With r2SCAN, we obtain for LaZn₂ in Imma a formation energy of -0.40 eV per atom. When LaZn2 (Imma) is measured, the formation enthalpy is -101 kJ/mol, or -0.349 eV per atom (give or take 0.061, at 298 K, by solution calorimetry in tin).
With r2SCAN, we obtain for La2Fe5B4 in C2/m a formation energy of -0.18 eV per atom.